DFT results

With BEEF-vdW, we obtain for RbNaH₃ (space group Pm3̄m, #221) a volume per atom of 19.3 Å3/atom.
Calculations on KNbNF₃ (space group Cc, #9) (without spin polarization) with r2SCAN+rVV10 yield a volume per atom of 15.3 Å3/atom.
Calculations on Mg₂AgH (space group I4̄m2, #119) with r2SCAN meta-GGA yield a volume per atom of 15.4 Å3/atom.
In the lab, KRh2P2 (I4/mmm) shows a volume of 19.59 Å³/atom (diffraction). With r2SCAN meta-GGA, we obtain for KRh₂P₂ (space group I4/mmm, #139) a volume per atom of 20.0 Å3/atom.
Calculations on Ti4Mo3Zn (space group P4/mmm) with r2SCAN meta-GGA yield a volume per atom of 15.7 Å3/atom.
Calculations on NaSr2SbO (space group P4/mmm) with r2SCAN meta-GGA yield a volume per atom of 24.6 Å3/atom.
With r2SCAN meta-GGA, we obtain for SrLaPt2Sb2 (space group P63/mmc) a volume per atom of 26.5 Å3/atom.
With r2SCAN meta-GGA, we obtain for NaZnBi (space group P4/nmm, #129) a volume per atom of 25.7 Å3/atom.
In experiments on PbBeF4 (Pnma), the volume is 12.91 Å³/atom (diffraction). With r2SCAN+rVV10, we obtain for lead fluoroberyllate (space group I4̄, #82) a volume per atom of 11.7 Å3/atom.
Calculations on SrMgBi₂ (space group P4/nmm, #129) with r2SCAN meta-GGA yield a volume per atom of 32.2 Å3/atom.
Calculations on NaLi3S2 (space group P4/nmm) with r2SCAN+rVV10 yield a volume per atom of 16.2 Å3/atom.
Calculations on VRuAs (space group F-43m) with DFT (PBEsol) yield a volume per atom of 15.6 Å3/atom.